We ran DFT-PBEsol on monoclinic Ti₂TaMoC₄ in P2/m and found that its computed band-gap energy is 0.00 eV.
We ran DFT-HSE06 on trigonal NiPtSb₂ in P3̄m1 and found that its computed band-gap energy is 0.00 eV.
We ran DD-RSH-CAM on Ga3Al2N5 in Imm2 and found that its computed band-gap energy is 4.38 eV. In experiments on Al0.4Ga0.6N (alloy, wurtzite, P63mc), the band gap is 4.22 eV (film, 295 K, optical transmission).
When rhombohedral BaSbO₃ in R3̄ (-2.25% biaxial strain in the (11-20) plane) is calculated with evGW@r2SCAN, the computed band-gap energy is 1.92 eV. In the lab, unstrained BaSbO3 (breathing-distorted cubic perovskite, Fm-3m) shows a smallest direct gap of 2.54 eV (powder, 300 K, diffuse reflectance spectroscopy).